Simulation summary

Bi3SbTe6 [R-3m] by PBEsol+D3 (remark: doubtful: it includes the strain energy of another functional's geometry) → ΔE_f -0.21 eV/atom
Mn2ZnS3 [No. 71], +3% uniaxial strain along [001] by PBEsol (remark: not the ground state) → N(E) within ~0.2 eV of E_F 0.534 states/eV per atom, spin polarisation in the vicinity of the Fermi level -16.86 %, highest spin magnetic moment among all atomic sites 3.813 μ_B, strain energy 4.441 meV/atom, applied uniaxial stress (σ > 0 for tension) 3.067 GPa
brownmillerite Sr2In2O5 [Ima2], -0.8% uniaxial strain along [100] by HSE06@PBE → calculated band gap 2.32 eV
Au [Fm-3m] by SevenNet-l3i5 (machine-learned potential) → bulk modulus B_0 139 GPa; vs lab value: bulk modulus = 169 GPa (298 K)
B2 CoFe [Pm-3m] by PBEsol → C12 177.8 GPa, C44 143.7 GPa, highest spin magnetic moment among all atomic sites 2.714 μ_B, Hill-averaged Poisson ratio 0.301, longitudinal acoustic velocity (polycrystalline average) 6.318 km s⁻¹, shear sound speed (polycrystalline) 3.370 km s⁻¹; vs lab value: ordered moment = 2.9 μB (for Fe)
Sr2CrReO6 [No. 225], -3.6% biaxial strain in the (111) plane by PBEsol (remark: doubtful) → length of lattice vector a 7.671 Å, density 7.520 g/cm³, average distance from each atom to its closest neighbor 2.052 Å, distance from strontium to the closest atom in its first coordination shell 2.647 Å, longest Sr–neighbour distance in the first coordination sphere 2.798 Å, perpendicular strain ε_⊥ along the (111) normal 3.375 %; vs lab value: unstrained Sr2CrReO6 (Fm-3m): a = 7.815 Å (powder, X-ray diffraction)
CaTiAsCl [No. 25] by PBE → calculated band gap 0.00 eV
Li4ZrS3O [No. 36] by PBE (remark: doubtful) → electron effective mass 1.79 mₑ
MgHgCl4 [No. 115], at 1 GPa by PBE+D3(BJ) → relative volume change -11.34 %
Al2AsSb [No. 160] by LDA → lowest zone-centre optic mode frequency (negative when imaginary) 57.70 cm⁻¹
TaMo2ReS8 [Pmm2], -1.5% biaxial strain in the (010) plane by r²SCAN+rVV10 → N(E) within ~0.4 eV of E_F 0.390 states/eV per atom
NaAgCl2 [P-3m1] by PBE → ΔE_f -1.15 eV/atom